First-principles data

## spinel Sn3N4
DFT (PBEsol) results
remark: doubtful
bulk modulus: 177 GPa
observed: bulk modulus = 149 GPa (γ, spinel, equation of state)

## rock-salt LaSe
DFT (PBEsol) results
cell volume per atom: 27.3 Å³ per atom
observed: volume = 27.60 Å³/atom (diffraction)

## B2 AlPd [Pm-3m], -1.6% uniaxial strain along [110]
DFT (PBEsol) results
electronic DOS in a window of about ±0.2 eV centered on the Fermi energy: 0.315 states/eV per atom
energy relative to the unstrained structure: 1.267 meV atom⁻¹
uniaxial stress (+ tensile, − compressive): -2.127 GPa

## D024 HfPd3 [P6_3/mmc, hexagonal]
r2SCAN+SOC results
electronic DOS in a window of about ±0.4 eV centered on the Fermi energy: 0.144 states/eV per atom